With DFT-PBEsol, we obtain for a Se-for-As substitution in CuPt-ordered GaP0.5As0.5 (1 in every 7 substituted) an a-axis lattice constant of 3.937 angstrom, a c of 19.33 angstrom, an average distance from the dopant site to its 4 nearest neighbors of 2.532 angstrom and a per-atom volume change ΔV/V0 of 1.218 %.

With DFT-PBE, we obtain for a Sr-for-Ba substitution in KBa4Sb3O [No. 69] (1 in every 16 substituted) an a-axis lattice constant of 12.61 angstrom, a b-axis length of 12.60 angstrom, a c of 16.69 angstrom, a mean distance between the dopant and the closest atom of 2.401 angstrom and a per-atom volume change ΔV/V0 of -0.724 %.

When AuSb2 (Pa-3) is measured, a = 6.659 Å (aurostibite) and the density is 9.89 g/cm³ (pyrite type, X-ray density). Calculations on aurostibite (gold diantimonide) with DFT-PBEsol yield an a-axis lattice constant of 6.671 angstrom, a D_calc of 9.856 g/cm3, a ⟨dNN⟩ of 2.765 angstrom and a shortest interatomic distance of 2.765 angstrom.

With r2SCAN+D3(BJ), we obtain for NbSnS3Se [No. 8] an a-axis lattice constant of 13.42 angstrom, a b-axis length of 3.597 angstrom and a c of 13.14 angstrom.

When unstrained SiO2 (stishovite, P42/mnm) is measured, a = 4.179, c = 2.665 Å (298 K, X-ray diffraction). With DFT-PBE, we obtain for rutile-type silicon dioxide (+1.2% biaxial strain in the (001) plane) an a-axis lattice constant of 4.284 angstrom and a c of 2.678 angstrom.

Calculations on a Ge-for-Si substitution in HgZnSiSe4 [No. 82] (1 in every 5 substituted) with DFT-PBEsol yield an a-axis lattice constant of 5.446 angstrom, a c of 11.51 angstrom, an average distance from the dopant site to its 4 nearest neighbors of 2.392 angstrom and a per-atom volume change ΔV/V0 of 0.466 %.

Calculations on a Cd-for-Ga substitution (site 1 of 3) in Ga3Al2As4Sb [No. 8] (1 in every 9 substituted) with DFT-PBE yield an a-axis lattice constant of 7.158 angstrom, a b-axis length of 4.137 angstrom, a c of 17.11 angstrom, an average distance from the dopant site to its 4 nearest neighbors of 2.627 angstrom and a per-atom volume change ΔV/V0 of 0.627 %.

With DFT-PBEsol, we obtain for MgCd2ZnS4 [No. 156] an a-axis lattice constant of 4.006 angstrom and a c of 13.13 angstrom.

Experimentally, KMnF3 (Pm-3m) has a = 4.182 Å (cubic perovskite, X-ray diffraction) and a density of 3.409 g/cm³ (cubic perovskite, 298 K, X-ray density). Calculations on cubic perovskite potassium manganese trifluoride [No. 221] with DFT-PBE yield an a-axis lattice constant of 4.248 angstrom, a D_calc of 3.271 g/cm3, a ⟨dNN⟩ of 2.300 angstrom and an average distance d_avg from K to the 12 nearest atoms of 3.004 angstrom.

Calculations on a Lu-for-Ba substitution in CaC2-type barium dioxide (1 in every 8 substituted) with DFT-PBE yield an a-axis lattice constant of 3.826 angstrom, a c of 6.881 angstrom, an average distance from the dopant site to its 10 nearest neighbors of 2.581 angstrom and a per-atom volume change ΔV/V0 of -0.997 %.

Experimentally, NaSn5 (P-421m) has a = 6.285, c = 8.794 Å. With DFT-r2SCAN, we obtain for NaSn5 [P-421m] an a-axis lattice constant of 6.337 angstrom and a c of 8.980 angstrom.

When HfSn2 (P6222) is measured, a = 5.482, c = 7.611 Å (polycrystal, powder X-ray diffraction). Calculations on CrSi2-type HfSn2 with DFT-PBE yield an a-axis lattice constant of 5.533 angstrom, a c of 7.698 angstrom, a D_calc of 10.15 g/cm3, a ⟨dNN⟩ of 3.020 angstrom and a shortest interatomic distance of 3.020 angstrom.